Calculated properties

| Crystal | Space group | System | Functional | Remark | Result | experiment |
|---|---|---|---|---|---|---|
| PtAlSi | F-43m | point defect H_i | PBEsol | - | binding energy Eb of one inserted H atom -0.79 eV; volume occupied by a single inserted H atom 3.2 Å³; change in total magnetization of the cell upon insertion of one H atom 0.00 Bohr magnetons | - |
| Cs2La4Th2Ge5Se7 | P1 | - | PBEsol | - | mean atomic volume 31.1 A^3/atom | - |
| LiBi4S7 | C2/m | - | r2SCAN+rVV10 | - | net magnetic moment μ 0.00 μB per atom | - |
| MnPd15Se31I | P1 | - | r2SCAN+rVV10 | - | mean atomic volume 22.0 A^3/atom | - |
| Ca5Mn2N6 | Pm | - | r2SCAN | - | bulk elastic modulus 75 GPa | - |
| WN2 | P6422 | - | r2SCAN | - | mean atomic volume 20.7 A^3/atom | WN2 (R-3m): volume 13.18 Å³/atom (diffraction) |
| Ba4Hf3O9F2 | P4/nmm | - | r2SCAN+rVV10 | - | mean atomic volume 15.1 A^3/atom | - |
| NiMoO4 | R-3 | - | r2SCAN+U+rVV10 | - | shear modulus of elasticity 33 GPa; E-modulus 82 GPa | - |
| TiSnO4 | Pmma | - | r2SCAN+U | - | net magnetic moment μ 0.00 μB per atom | - |
| CaCdNb2O7 | Ima2 | (110) surface | PBEsol | may be polar | γ_surf 1.17 J m-2 | - |
| Sr3GeN3 | R-3 | - | r2SCAN | - | net magnetic moment μ 0.00 μB per atom | - |
| BaSr2AlO4F | I4/mcm | - | r2SCAN | - | net magnetic moment μ 0.00 μB per atom | - |
| V7S15 | P-1 | - | r2SCAN+rVV10 | - | shear modulus of elasticity 30 GPa; E-modulus 74 GPa | - |
| AcAl2 | Fd-3m | - | r2SCAN | - | mean atomic volume 24.4 A^3/atom | - |
| Rb2C10Te3 | P2/m | - | r2SCAN+rVV10 | - | net magnetic moment μ 0.00 μB per atom | - |
| TiPt2Cd | Pmmn | (001) surface | r2SCAN | on (001), next to Pt | r2SCAN activation energy for dissociation of adsorbed H2 0.27 eV; r2SCAN H2(g) dissociative chemisorption barrier 0.03 eV; r2SCAN TS energy for H2 dissociation relative to the gas-phase molecule and clean surface 0.03 eV | - |